Simulation summary

formula & space group & functional & remark & result & measured \\
\hline
monoclinic Dy2Mo3O10(SeO3)2·H2O & P2_1/m & DFT-r2SCAN & - & cell volume per atom 13.1 Å^3/atom & volume 13.03 Å³/atom (293 K, diffraction) \\
orthorhombic MnCaGeO4 & Pnma & r2SCAN+U & - & K/G 2.26; longitudinal acoustic velocity 6.36 km/s; transverse speed of sound 3.35 km/s; average speed of sound 3.75 km/s; Debye temperature 469 K; minimum lattice thermal conductivity κ_min 1.3 W/mK & - \\
tetragonal SnGa4Ag3Ba2 & P-4m2 & DFT-r2SCAN & metallic, and in good metals electrons carry most of the heat & K/G 2.25; longitudinal acoustic velocity 3.55 km/s; transverse speed of sound 1.88 km/s; average speed of sound 2.10 km/s; Debye temperature 217 K; minimum lattice thermal conductivity κ_min 0.49 W/mK & - \\
WNi2RhPt & P21/m & DFT-r2SCAN & - & Im ε_inter at ħω = 0.5 eV 102; Im ε_inter at ħω = 0.75 eV 68; Im ε_inter at ħω = 1 eV 54; Im ε_inter at ħω = 1.25 eV 46; Im ε_inter at ħω = 1.5 eV 44; Im ε_inter at ħω = 2 eV 37 & - \\
monoclinic InAgCa4 & P2_1/m & DFT-r2SCAN & - & R(450 nm) 56 %; R(550 nm) 63 %; R(633 nm) 66 %; R(650 nm) 67 % & - \\
Pb3SnI2Br6 & C2/m & r2SCAN+rVV10 & - & Bader volume averaged over Pb sites 25.9 Å^3; Bader volume averaged over Sn sites 23.8 Å^3; Bader volume averaged over I sites 50.6 Å^3; Bader volume averaged over Br sites 41.1 Å^3 & - \\
monoclinic TiBa2Te4 & P2_1/m & r2SCAN+rVV10 & - & elastic tensor component C11 39.7 GPa; elastic tensor component C12 13.7 GPa; elastic tensor component C13 25.2 GPa; elastic tensor component C22 40.1 GPa; elastic tensor component C23 17.3 GPa; elastic tensor component C33 54.7 GPa & - \\
trigonal MoBaSbO6 & P312 & r2SCAN+U & - & incompressibility 91 GPa & - \\
monoclinic Bi2AgF8 & C2/m & r2SCAN shifted to the HSE06 gap & - & calculated onset–gap separation (E_onset − E_gap) 0.08 eV; optical absorption edge at 10 μm⁻¹ (direct transitions only) 2.26 eV; absorption coefficient at 589 nm from direct transitions 0.00 per μm; limiting efficiency of a 0.5-micrometre-thick solar cell based on the direct absorption spectrum 17.0 % & - \\
tetragonal Al3AgLa12 & P4/mmm & DFT-r2SCAN & - & bare intraband plasma frequency ħω_p 3.29 eV; unscreened plasma energy (minimum over polarisation directions) 2.88 eV; lowest bulk plasmon energy 10.08 eV; plasmonic figure of merit −ε′/ε″ at 633 nm 0.54; solar absorptance of an opaque sample 31 %; T_vis of a 10 nm film 19 % & - \\
Zn9Mn3(PO4)8 & P-1 & r2SCAN+U shifted to the HSE06 gap & - & optical absorption edge at 1 μm⁻¹ (direct transitions only) 6.16 eV; calculated onset–gap separation (E_onset − E_gap) 1.75 eV; optical absorption edge at 10 μm⁻¹ (direct transitions only) 7.23 eV; absorption coefficient at 589 nm from direct transitions 0.00 per μm; limiting efficiency of a 0.5-micrometre-thick solar cell based on the direct absorption spectrum 0.0 % & - \\
triclinic PuIn2CsCl6 & P1 & r2SCAN+rVV10 & - & m_e* (DOS) 20 m0; conduction band effective density of states N_c at 300 K 2.2e+21 cm^-3; splitting between the lowest CB and the next like-spin CB 0.05 eV; absolute energy difference between the majority- and minority-spin conduction band edges 1.55 eV; m_h* (DOS) 22 m0; valence band effective density of states N_v at 300 K 2.5e+21 cm^-3 & - \\